HSE06 predicts that Sc2Ta2BC2 (space group P1) (on the lattice of Sc2Mo2BC2) has a calculated band gap Eg of 0.00 eV.

HSE06 predicts that CoCuLuP₂ (space group I4̄m2, no. 119) (at the lattice parameters of LaCuCoP₂) has a calculated band gap Eg of 0.00 eV.

HSE06 gives Ru₆Si₅Ti (space group Cmmm, no. 65) (uniaxial [010] strain of -0.5%) a calculated band gap Eg of 0.00 eV.

HSE12s+SOC gives ordered ZrSe₁.₂Te₀.₈ (space group P3̄m1, no. 164) a calculated band gap Eg of 0.00 eV.

GAM predicts that MoTe₄Ti (space group P2/m, no. 10) (at the lattice parameters of HfTiTe₄) has a calculated band gap Eg of 0.00 eV.

GW (G₀W₀@r2SCAN) gives Cu2ZnSiS4 (space group Pc) (-4.5% biaxial strain in the (001) plane) a calculated band gap Eg of 2.56 eV. Experiment gives unstrained Cu2ZnSiS4 (α) a band gap of 3.0 eV (approximate value).

HSE06 predicts that OSY (space group Cm, no. 8) (82% unlike-species pairs, Cm ordering) has a calculated band gap Eg of 3.66 eV.

BEEF-vdW gives Co₅NiRh₄ (space group P6̄m2, no. 187) (uniaxial [112̄0] strain of +2%) a calculated band gap Eg of 0.00 eV.

r2SCAN gives chalcopyrite MgSiAs2 (space group I-42d) a calculated band gap Eg of 1.52 eV. Experimentally, it has a band gap of 1.83 eV.

HSE06 gives MgMn₄S₃Se₂ (space group R3m, no. 160) (remark: not the ground state) a calculated band gap Eg of 1.74 eV.

LDA predicts that AlV₂ (space group Cmcm, no. 63) has a calculated band gap Eg of 0.00 eV.

TASK gives AlInO₃ (space group R3c, no. 161) (at the lattice parameters of BiAlO₃) a calculated band gap Eg of 3.45 eV.

HSE06 predicts that IrMo₈Nb₄Rh₃ (space group Cm, no. 8) has a calculated band gap Eg of 0.00 eV.

PBEsol+DMFT gives BaCoGa6 (space group P4/mmm) a calculated band gap Eg of 0.00 eV.

HSE06 gives CoNi4Ru2Al4 (space group P3m1) (+0.75% shear strain between [11-20] and [1-100]) a calculated band gap Eg of 0.00 eV.

rMS-RPBEl predicts that CdPb₂S₄Sn (space group Cmmm, no. 65) (remark: doubtful: the gap is so narrow that the bands may be crossed or inverted) has a calculated band gap Eg of 0.07 eV.

r2SCAN-L gives GaIn₂N₄Sc (space group Amm2, no. 38) a calculated band gap Eg of 0.89 eV.

LDA predicts that CS₁₄ (space group R3̄m, no. 166) (at a pressure of 1.5 GPa) has a calculated band gap Eg of 2.29 eV.

PBEsol predicts that CCdFO₃Rb (space group P6̄m2, no. 187) has a calculated band gap Eg of 1.66 eV. When it is measured, the optical gap is 5.05 eV (powder, diffuse reflectance).

LDA gives C4H7I2NS2 (space group Cc) (+1.6% uniaxial strain along [010]) a calculated band gap Eg of 2.14 eV.

r2SCAN predicts that Al₅NbTi₆ (space group P2/m, no. 10) has a calculated band gap Eg of 0.00 eV.

LDA predicts that CdMg₄SeTe₄ (space group Imm2, no. 44) has a calculated band gap Eg of 1.81 eV.

HSE06 gives CN₅Ta₆ (space group Amm2, no. 38) a calculated band gap Eg of 0.00 eV.

rev-vdW-DF2 gives carbon dioxide (CO₂) (space group Pbcn, no. 60) a calculated band gap Eg of 6.39 eV.